{"compound": "BiTaO4", "space_group": "I41/amd", "observed": "BiTaO4 (Pnna): volume = 13.72 Å³/atom (diffraction)", "method": "r²SCAN", "mean atomic volume [Å³ per atom]": 15.8}
{"compound": "NbRu5Si4", "space_group": "No. 123", "method": "GGA-PBEsol", "mean atomic volume [Å³ per atom]": 12.9}
{"compound": "Ga4BP5", "space_group": "R3m", "system": "at 3 GPa", "method": "PET-OMat-S (machine-learned potential)", "mean atomic volume [Å³ per atom]": 18.3}
{"compound": "MnFe7", "space_group": "No. 225", "method": "HSE", "mean atomic volume [Å³ per atom]": 13.2}
{"compound": "Cd2FeHgTe4", "space_group": "No. 25", "method": "HISS", "mean atomic volume [Å³ per atom]": 33.5}
{"compound": "L12 Pt3Sn", "space_group": "No. 221", "observed": "volume = 16.00 Å³/atom (diffraction)", "method": "mBEEF", "mean atomic volume [Å³ per atom]": 15.7}
{"compound": "B2 MnPd", "observed": "volume = 15.63 Å³/atom (diffraction)", "method": "r²SCAN", "remark": "not the ground state", "mean atomic volume [Å³ per atom]": 15.1}
{"compound": "Ba2AcLaO4I2", "space_group": "No. 8", "method": "MACE-MPA-0 (machine-learned potential)", "mean atomic volume [Å³ per atom]": 27.7}
{"compound": "Ge3Si2C", "space_group": "Cm", "system": "-2% biaxial strain in the (001) plane", "method": "GFN1-xTB (tight binding)", "mean atomic volume [Å³ per atom]": 18.4}
{"compound": "Ca2CuAgMnO2S2", "space_group": "I-4m2", "method": "GGA-PBEsol", "mean atomic volume [Å³ per atom]": 14.8}
{"compound": "LaCr2Si2", "space_group": "I4/mmm", "system": "+1.6% uniaxial strain along [110]", "method": "GGA-PBEsol", "mean atomic volume [Å³ per atom]": 17.4}
{"compound": "TaRuCu3Pt", "space_group": "No. 160", "method": "r²SCAN", "mean atomic volume [Å³ per atom]": 13.5}
{"compound": "RbPtF6", "space_group": "No. 166", "method": "GGA-PBEsol", "mean atomic volume [Å³ per atom]": 16.4}
{"compound": "HfPt6Ag", "space_group": "No. 38", "method": "r²SCAN", "mean atomic volume [Å³ per atom]": 15.9}
{"compound": "V2Mn3CoSi2", "space_group": "No. 160", "method": "GGA-PBEsol", "mean atomic volume [Å³ per atom]": 10.9}
{"compound": "Ru2CuAl6", "space_group": "No. 15", "method": "PET-OMat-S (machine-learned potential)", "mean atomic volume [Å³ per atom]": 16.7}
{"compound": "Ag13In3", "space_group": "No. 38", "system": "-1% uniaxial strain along [100]", "method": "HSE", "mean atomic volume [Å³ per atom]": 18.5}
{"compound": "B11 TiCu", "observed": "volume = 14.22 Å³/atom (diffraction)", "method": "PET-MAD-S 1.6 (machine-learned potential)", "mean atomic volume [Å³ per atom]": 14.1}
{"compound": "Lu2FeGaC", "space_group": "No. 123", "method": "GGA-PBEsol", "mean atomic volume [Å³ per atom]": 16.2}
{"compound": "Rh2ZnPdBi8", "space_group": "No. 65", "method": "GGA-PBEsol", "mean atomic volume [Å³ per atom]": 25.4}
{"compound": "Fe2Ru4InGa", "space_group": "P4/mmm", "method": "LDA", "mean atomic volume [Å³ per atom]": 13.3}
{"compound": "PtPdSi", "space_group": "No. 38", "method": "GGA-PBEsol", "mean atomic volume [Å³ per atom]": 14.1}
{"compound": "C", "space_group": "Cmcm", "observed": "C (Fd-3m): volume = 5.67 Å³/atom (313 K, diffraction)", "method": "GFN1-xTB (tight binding)", "mean atomic volume [Å³ per atom]": 6.0}
{"compound": "vacancy-ordered double perovskite Rb2SeBr6", "space_group": "Fm-3m", "method": "HSE", "mean atomic volume [Å³ per atom]": 34.5}